First-principles data

According to DFT-PBE, ordered Ge0.5Sn0.5C (R3m) has a crystallographic density Dx of 6.024 g/cm³, an average nearest-neighbor distance of 1.842 Å, an a-axis length of 3.424 Å, a c of 17.54 Å and a mean bond length between the Sn site and its 3 nearest neighbours of 2.174 Å.
At the DFT-PBEsol level, HgInO2 (R-3m) shows a crystallographic density Dx of 9.105 g/cm³, an average nearest-neighbor distance of 2.215 Å, an a-axis length of 3.287 Å, a c of 20.32 Å and a mean bond length between the Hg site and its 2 nearest neighbours of 2.298 Å.
According to DFT-PBEsol, LiPt6Mg (P4/mmm) has a crystallographic density Dx of 17.26 g/cm³, an average nearest-neighbor distance of 2.711 Å, an a-axis length of 3.872 Å, a c of 7.712 Å and a mean bond length between the Mg site and its 12 nearest neighbours of 2.755 Å.
According to DFT-PBEsol, hcp metallic silver has a crystallographic density Dx of 10.75 g/cm³, an average nearest-neighbor distance of 2.867 Å, an a-axis length of 2.867 Å, a c of 4.684 Å and a mean bond length between the Ag site and its 12 nearest neighbours of 2.867 Å. When it is measured, a = 2.93, c = 4.79 Å (diffraction). When Ag (phase not stated) is measured, the density is 10.5 g/cm³ (293 K, cubic).
At the DFT-PBE level, CSi3 (P3m1) shows a crystallographic density Dx of 2.694 g/cm³, an average nearest-neighbor distance of 2.033 Å, an a-axis length of 3.405 Å, a c of 5.910 Å and a mean bond length between the C site and its 4 nearest neighbours of 2.010 Å.
According to DFT-r2SCAN, In2YAlN4 (Ama2) has a crystallographic density Dx of 5.652 g/cm³, an average nearest-neighbor distance of 2.011 Å, an a-axis length of 6.957 Å, a b lattice parameter of 6.926 Å and a c of 9.793 Å.
At the rev-vdW-DF2 level, GaI (gallium(I) iodide) (C2/m) shows a crystallographic density Dx of 4.795 g/cm³, an average nearest-neighbor distance of 2.900 Å, an a-axis length of 15.73 Å, a b lattice parameter of 4.320 Å, a c of 16.17 Å and a cell angle beta (conventional cell) of 97.56 °.
At the DFT-PBE level, GaAl2P3 (Cmc2_1) (ordered Cmc21 structure with 56% unlike-atom pairs) shows a crystallographic density Dx of 2.873 g/cm³, an average nearest-neighbor distance of 2.380 Å, an a-axis length of 3.887 Å, a b lattice parameter of 20.17 Å and a c of 6.386 Å.
At the DFT-PBE level, Ba2HfMnO6 (P4/mmm) (remark: not the ground state) shows a crystallographic density Dx of 7.334 g/cm³, an average nearest-neighbor distance of 2.162 Å, an a-axis length of 4.122 Å, a c of 8.051 Å and a mean bond length between the Hf site and its 6 nearest neighbours of 2.082 Å.
According to DFT-PBE, CuTlO2 (R-3m) has a crystallographic density Dx of 7.732 g/cm³, an average nearest-neighbor distance of 1.946 Å, an a-axis length of 3.555 Å, a c of 17.66 Å and a mean bond length between the Tl site and its 6 nearest neighbours of 2.342 Å.
According to DFT-PBE, Hf2ZrC3 (I4/mmm) has a crystallographic density Dx of 10.54 g/cm³, an average nearest-neighbor distance of 2.321 Å, an a-axis length of 3.301 Å, a c of 14.01 Å and a mean bond length between the Zr site and its 6 nearest neighbours of 2.339 Å.
At the DFT-PBE level, MgZr (P-6m2) shows a crystallographic density Dx of 4.295 g/cm³, an average nearest-neighbor distance of 3.055 Å, an a-axis length of 3.055 Å, a c of 5.524 Å and a mean bond length between the Mg site and its 12 nearest neighbours of 3.166 Å.
According to DFT-PBEsol, Y3AlN4 (Cmmm) (ordered Immm structure with 42% unlike-atom pairs) has a crystallographic density Dx of 5.577 g/cm³, an average nearest-neighbor distance of 2.302 Å, an a-axis length of 6.597 Å, a b lattice parameter of 9.529 Å and a c of 3.313 Å.
At the DFT-PBE level, AgAuPb4 (I422) shows a crystallographic density Dx of 11.67 g/cm³, an average nearest-neighbor distance of 3.075 Å, an a-axis length of 7.432 Å, a c of 5.840 Å and a mean bond length between the Ag site and its 10 nearest neighbours of 3.105 Å.
According to DFT-PBEsol, scheelite-type KO4I has a crystallographic density Dx of 3.669 g/cm³, an a-axis length of 5.773 Å and a c of 12.49 Å. In the lab, it shows a density of 3.618 g/cm³ (tetragonal, H0_4) and a = 5.75, c = 12.63 Å (tetragonal).
According to rev-vdW-DF2, ZrSeTe (P-6m2) has a crystallographic density Dx of 5.955 g/cm³, an average nearest-neighbor distance of 2.820 Å, an a-axis length of 3.781 Å, a c of 13.41 Å and a mean bond length between the Zr site and its 6 nearest neighbours of 2.820 Å.
At the rev-vdW-DF2 level, AgBiTeCl2 (Cmcm) shows a crystallographic density Dx of 6.099 g/cm³, an average nearest-neighbor distance of 2.845 Å, an a-axis length of 4.217 Å, a b lattice parameter of 14.65 Å, a c of 9.085 Å and a mean bond length between the Te site and its 4 nearest neighbours of 2.803 Å.
According to DFT-PBEsol, Rh (elemental rhodium) has a crystallographic density Dx of 12.62 g/cm³, an average nearest-neighbor distance of 2.675 Å, an a-axis length of 3.783 Å and a mean bond length between the Rh site and its 12 nearest neighbours of 2.675 Å. Measurements on it find a density of 12420 kg/m³, or 12.42 g/cm³ (fcc) and a = 3.804 Å (fcc, 298 K).
At the DFT-PBE level, cubic BaF2 (Fm-3m) (-2% biaxial strain in the (110) plane) shows a crystallographic density Dx of 4.802 g/cm³, an average nearest-neighbor distance of 2.681 Å, a shortest F–neighbor distance in the first coordination shell of 2.681 Å, a longest F bond length in the first coordination shell of 2.722 Å and an εzz (z normal to the (110) plane) of 1.820 %. In experiments on unstrained BaF2 (cubic, Fm-3m), the density is 4.83 g/cm³ (298 K).
At the DFT-PBEsol level, Hg4SSeTe2 (R3m) shows a crystallographic density Dx of 7.865 g/cm³, an average nearest-neighbor distance of 2.673 Å, an a-axis length of 4.433 Å, a c of 43.49 Å and a mean bond length between the Hg site and its 4 nearest neighbours of 2.720 Å.
According to DFT-PBE, IrNi2Si6 (I4/mmm) has a crystallographic density Dx of 6.255 g/cm³, an average nearest-neighbor distance of 2.376 Å, an a-axis length of 3.919 Å, a c of 16.53 Å and a mean bond length between the Ir site and its 8 nearest neighbours of 2.455 Å.
At the DFT-PBE level, perovskite potassium trifluoronickelate (+1.5% equibiaxial strain in (001)) shows a crystallographic density Dx of 3.763 g/cm³, an average nearest-neighbor distance of 2.205 Å, a shortest K–neighbor distance in the first coordination shell of 2.879 Å, a longest K bond length in the first coordination shell of 2.914 Å and an εzz (z normal to the (001) plane) of -0.898 %. In the lab, unstrained KNiF3 (cubic perovskite, Pm-3m) shows a density of 3.986 g/cm³ (298 K, X-ray density).
At the DFT-PBEsol level, Ba2SbNbO6 (P4/mmm) shows a crystallographic density Dx of 6.574 g/cm³, an average nearest-neighbor distance of 2.220 Å, an a-axis length of 4.188 Å, a c of 8.427 Å and a mean bond length between the Sb site and its 6 nearest neighbours of 2.155 Å.
According to DFT-PBEsol, CrN (chromium(III) nitride) (P-6m2) has a crystallographic density Dx of 7.022 g/cm³, an average nearest-neighbor distance of 1.997 Å, an a-axis length of 2.649 Å, a c of 2.569 Å and a mean bond length between the Cr site and its 6 nearest neighbours of 1.997 Å. When CrN (B1, Fm-3m) is measured, the density is 6.1 g/cm³ (X-ray density).
According to DFT-r2SCAN, La2LuAl3O9 (P-3m1) has a crystallographic density Dx of 7.142 g/cm³, an average nearest-neighbor distance of 2.020 Å, an a-axis length of 5.300 Å, a c of 6.477 Å and a mean bond length between the Lu site and its 12 nearest neighbours of 2.626 Å.
At the DFT-PBEsol level, AgAlO2 (R-3m) shows a crystallographic density Dx of 6.676 g/cm³, an average nearest-neighbor distance of 2.079 Å, an a-axis length of 2.859 Å, a c of 17.59 Å and a mean bond length between the Ag site and its 12 nearest neighbours of 2.707 Å. In the lab, AgAlO2 (R-3m) shows a = 2.89, c = 18.27 Å (3-layer polytype, powder).
According to DFT-PBEsol, InGa2N2Sb (P3m1) has a crystallographic density Dx of 6.677 g/cm³, an average nearest-neighbor distance of 2.119 Å, an a-axis length of 3.178 Å, a c of 11.49 Å and a mean bond length between the N site and its 4 nearest neighbours of 1.981 Å.
According to DFT-PBE, In2NAs (P3m1) has a crystallographic density Dx of 5.951 g/cm³, an average nearest-neighbor distance of 2.350 Å, an a-axis length of 3.953 Å, a c of 13.14 Å and a mean bond length between the N site and its 4 nearest neighbours of 2.302 Å.
At the DFT-r2SCAN level, Ag5In4Sn (Cm) shows a crystallographic density Dx of 8.601 g/cm³, an average nearest-neighbor distance of 2.903 Å, an a-axis length of 19.45 Å, a b lattice parameter of 3.071 Å, a c of 7.226 Å and a cell angle beta (conventional cell) of 91.82 °.
According to DFT-r2SCAN, La2PbHfO6 (P4/mmm) has a crystallographic density Dx of 8.227 g/cm³ and an a-axis length of 4.222 Å.
According to DFT (LDA), La2VRuO6 (P4/mmm) (remark: not the ground state; doubtful) has a crystallographic density Dx of 7.621 g/cm³, an average nearest-neighbor distance of 2.059 Å, an a-axis length of 3.903 Å, a c of 7.523 Å and a mean bond length between the V site and its 6 nearest neighbours of 1.910 Å.
At the DFT-PBEsol level, BaPbSi2O6 (Amm2) shows a crystallographic density Dx of 5.958 g/cm³, an average nearest-neighbor distance of 1.833 Å, an a-axis length of 6.051 Å, a b lattice parameter of 6.224 Å, a c of 7.350 Å and a mean bond length between the Si site and its 6 nearest neighbours of 2.126 Å.